First-principles data

Compound & Space group & Case & experimental value & Functional & Remark & Result \\
\hline
Nb$_3$Mn$_2$Ag & P4/mmm & - & - & r2SCAN & - & electronic density of states near the Fermi level (within about 0.4 eV) 0.682 states/eV per atom; frequency of the highest optical mode at Γ in the computed cell 298.4 cm^-1 \\
Sr$_6$Ca$_2$N$_4$Se & R3m & (0001)-plane biaxial strain: +0.8% & - & HSE06 & - & a-axis length 7.828 Å; c lattice constant 19.84 Å; crystal density 3.506 g/cm³; mean distance to the closest neighbouring atom 2.576 Å; shortest Ca–neighbor distance in the first coordination shell 2.480 Å; maximum first-shell Ca–neighbour separation r$_{max}$ 2.693 Å \\
Ca2Sn2GeP & P4mm & - & - & PBEsol & - & elastic stiffness constant C$_{33}$ 91.06 GPa; elastic stiffness constant C$_{44}$ 16.53 GPa; free-carrier plasma energy averaged over all directions 3.635 eV; ab-plane unscreened plasma frequency 4.042 eV; unscreened plasma frequency along c 2.639 eV; (ρλ)_avg over directions 23.31 10⁻¹⁶ Ω m² \\
CdZn$_2$S$_2$Se & Cmc2$_1$ & - & - & PET-OMAD-S (machine-learned potential) & - & atomic volume 21.9 Å^3/atom \\
PbZn$_3$STe$_3$ & R3m & in the HgZn$_3$STe$_3$ lattice & - & r2SCAN+SOC & - & theoretical direct band gap 0.876 eV \\
Sc$_2$RhNi & P4/mmm & in the Sc$_2$RhPd lattice & - & r2SCAN+rVV10 & - & electronic density of states near the Fermi level (within about 0.2 eV) 0.494 states/eV per atom; mean carrier speed at the Fermi energy 5.306 10⁵ m/s \\
AgLa$_2$C$_3$O$_9$F & P$\bar{6}$m2 & - & - & HSE06+BSE & doubtful & E$_B$ of the lowest-lying direct exciton 0.731 eV; refractive index at λ = 589 nm from the Bethe–Salpeter equation 1.840 \\
beta-cristobalite silica & I$\bar{4}$2d & +2% uniaxial deformation along [110] & - & PBEsol & - & strain energy per atom 0.561 meV per atom; uniaxial normal stress (compression negative) 0.936 GPa \\
Cs$_2$HgS$_2$ & I4/mmm & - & - & PBEsol & - & formation energy from the elements -0.90 eV atom⁻¹ \\
Pb$_6$HgSe$_3$Te$_4$ & R3m & - & - & r2SCAN & - & crystal density 6.269 g/cm³; mean distance to the closest neighbouring atom 2.942 Å; a-axis length 4.471 Å; c lattice constant 100.6 Å; average nearest-neighbor distance at the 4-coordinate Pb site 3.101 Å \\
RbKZn$_2$Bi$_2$ & P$\bar{3}$m1 & in the RbKZn$_2$Sb$_2$ lattice & - & PBEsol & - & mean distance to the closest neighbouring atom 2.974 Å; average nearest-neighbor distance at the 3-coordinate Bi site 2.606 Å \\
AgPbBr$_3$ & Pm & - & - & r2SCAN & - & atomic volume 37.0 Å^3/atom \\
HgCd$_2$S$_2$Se & R3m & - & - & r2SCAN+D3(BJ)-ATM & - & hole eff. mass (directional harmonic avg.) 0.185 m_0 \\
ScTi$_2$N$_2$ & Immm & - & - & PBEsol & - & lowest optical phonon frequency at Γ (imaginary shown as negative) 239.2 cm^-1; electron-phonon coupling strength λ 0.354; conduction-electron mean free path at 300 K 6.460 nm \\
BaZnGe & P63/mmc & - & - & PBEsol & - & electronic density of states near the Fermi level (within about 0.2 eV) 0.293 states/eV per atom \\
In$_2$GaSb$_3$ & I$\bar{4}$m2 & - & - & PBEsol & - & bulk modulus B 45 GPa \\
CsBe$_4$P$_3$ & P4/mmm & +2% uniaxial deformation along [100] & - & HSE06 & - & theoretical direct band gap 1.417 eV \\
SrNiAuCd & R3m & (11$\bar{2}$0)-plane biaxial strain: +4.5% & - & HISS & - & lowest optical phonon frequency at Γ (imaginary shown as negative) 59.22 cm^-1 \\
ZrTiSnTe$_6$ & P3m1 & - & - & LDA & - & atomic volume 28.4 Å^3/atom \\
Ta$_2$W$_2$Al & I4/mmm & in the Ta$_2$W$_2$Cu lattice & - & r2SCAN & - & lowest optical phonon frequency at Γ (imaginary shown as negative) 101.9 cm^-1 \\
germanium selenide (GeSe) & P3m1 & - & GeSe (Pnma): volume = 22.91 Å³/atom (diffraction) & rVV10 & - & atomic volume 27.1 Å^3/atom \\
LiNbO3-type magnesium titanate & R3c & - & - & r2SCAN & - & hole eff. mass (directional harmonic avg.) 1.927 m_0 \\
aluminum antimonide (AlSb) & P4$_2$/mnm & -0.5% uniaxial deformation along [110] & unstrained AlSb (F-43m): volume = 28.86 Å³/atom (diffraction) & PBEsol & - & atomic volume 30.8 Å^3/atom \\
SrHfAs$_2$O$_8$ & P$\bar{3}$m1 & - & - & AM05+U & - & effective mass of electrons 0.51 m_0 \\